First-principles data

HSE run on K₂LiAgThO₄ (Cm, #8) finished: mean first-shell distance ⟨R⟩ for the K site = 2.682 Å
vdW-DF-C09 run on SO₂ (P2₁2₁2₁, #19), at 8 GPa (remark: without LO-TO splitting) finished: highest phonon wavenumber at q = 0 (without LO–TO splitting) = 1171 cm-1; vs measured: SO2 (Aea2) at ambient pressure: highest zone-centre phonon = 1322 cm⁻¹ (infrared absorption)
r²SCAN run on AgIO3 (R3m) finished: cell volume per atom = 17.5 Å³ per atom; vs measured: AgIO3 (Pca21): volume = 15.94 Å³/atom (diffraction)
r²SCAN run on Al₃GaS₆ (P1, #1) finished: hole effective mass mh* harmonically averaged over directions = 1.537 m_0, max. Γ phonon freq. (computed cell) = 503.9 cm-1, ΔE_mix vs. Cc Ga₂S₃ and Cc Al₂S₃ = 1.682 meV atom⁻¹
GGA-PBEsol run on MgCdZn₂Se₂S₂ (C2, #5) finished: me* = 0.14 m_0
HSE run on Pd2NiGe4 (R-3m) finished: density of electronic states g(E) within roughly 0.2 eV on either side of the Fermi level = 0.292 states/eV per atom
GGA-PBEsol run on Cd₆S₅Se (Pmm2, #25) finished: formation enthalpy = -0.63 eV per atom
rMS-RPBEl run on Mg₃TaRh₄ (R3̄m, #166) finished: formation enthalpy = -0.60 eV per atom
PET-OMAD-S (machine-learned potential) run on Ba₂SrWO₆ (Fm3̄m, #225) finished: cell volume per atom = 15.7 Å³ per atom
optB88-vdW run on HfTiSe₂Te₂ (P3̄m1, #164), +1.5% uniaxial strain along [11-20] (remark: without LO-TO splitting) finished: highest phonon wavenumber at q = 0 (without LO–TO splitting) = 250 cm-1
SOGGA run on Sc₃Pt₂Ga (Immm, #71) finished: density of electronic states g(E) within roughly 0.4 eV on either side of the Fermi level = 0.556 states/eV per atom
PET-MAD-S 1.6 (machine-learned potential) run on Sc₄CSeS₂ (P2/m, #10) finished: formation enthalpy = -1.78 eV per atom
r²SCAN run on 2H-SiC (P63mc) finished: cell volume per atom = 10.3 Å³ per atom; vs measured: volume = 10.34 Å³/atom (diffraction)
PET-OMAD-S (machine-learned potential) run on TiSi₅C₆ (P3m1, #156) finished: Voigt–Reuss–Hill shear modulus = 119.5 GPa, polycrystalline Young's modulus (Hill) = 298.9 GPa, C11 = 413.9 GPa, C12 = 106.0 GPa, C13 = 78.69 GPa, C33 = 443.5 GPa
HSE run on Ge₃S₅Se (R3, #146) finished: computed Eg (direct) = 1.527 eV
GGA-PBEsol run on BaNiSe3 (P63/mmc) finished: density of electronic states g(E) within roughly 0.2 eV on either side of the Fermi level = 0.755 states/eV per atom, C11 = 54.03 GPa, C12 = 52.71 GPa, C13 = 29.84 GPa, C33 = 56.12 GPa, C44 = -9.95 GPa
LDA run on HfZrN₂ (Pmma, #51) (remark: doubtful: it includes the strain energy of another functional's geometry) finished: formation enthalpy = -2.13 eV per atom
HSE run on SrSnP (P2₁/m, #11) (remark: doubtful) finished: density of electronic states g(E) within roughly 0.4 eV on either side of the Fermi level = 0.289 states/eV per atom
r²SCAN run on SnC₃Si₆ (Cm, #8) finished: crystallographic density Dx = 3.543 g/cc, average nearest-neighbor distance = 1.924 Å, unit-cell edge length a = 11.69 Å, lattice parameter b = 3.447 Å, c = 8.598 Å, lattice angle β of the conventional cell = 119.0 deg
HSE run on antiperovskite Mn₃SnN (remark: doubtful) finished: cell volume per atom = 16.3 Å³ per atom
BEEF-vdW run on Sc₂GaAlN₄ (P4/mmm, #123), at 3 GPa finished: cell volume per atom = 10.4 Å³ per atom
GGA-PBEsol run on HfGe₂SiO₈ (I4̄m2, #119) finished: me* = 0.36 m_0
PET-OMAD-S (machine-learned potential) run on In₂GaAlSb₄ (Amm2, #38) finished: θD from elastic constants = 218.1 K
GGA-PBEsol run on monoclinic WO3 (P21/c), +1% uniaxial strain along [010] finished: lattice parameter b = 7.585 Å, crystallographic density Dx = 7.047 g/cc, average nearest-neighbor distance = 1.799 Å; vs measured: WO3 (P21/c): b = 7.537 Å (powder X-ray diffraction, on the paper's own axes); unstrained WO3 (monoclinic, P21/c): density = 7.2 g/cm³
LDA run on NiTaP₂ (P6₃/mmc, #194) finished: formation enthalpy = -0.81 eV per atom
BEEF-vdW run on Ti₃Al₅ (P4/mmm, #123) finished: computed band-gap energy = 0.00 eV
PET-OMat-S (machine-learned potential) run on CuGeBi (P3m1, #156) finished: C44 = 4.07 GPa, Poisson's ratio (Hill) = 0.386
GGA-PBEsol run on Co₃Pt₆NiPd₂ (P1̄, #2) finished: formation enthalpy = -0.01 eV per atom
HSE06+D3(BJ) run on GaAl₂Te₃ (C2/m, #12) finished: cell volume per atom = 29.1 Å³ per atom
rMS-RPBEl run on SnSe (P3m1, #156), -1.2% biaxial strain in the (0001) plane finished: density of electronic states g(E) within roughly 0.2 eV on either side of the Fermi level = 0.053 states/eV per atom
GGA-PBEsol run on PbCdSn2Se4 (P2/m), +1.6% biaxial strain in the (001) plane finished: cell volume per atom = 26.2 Å³ per atom
HSE run on Sc4AuCu3 (P4/mmm) finished: computed band-gap energy = 0.00 eV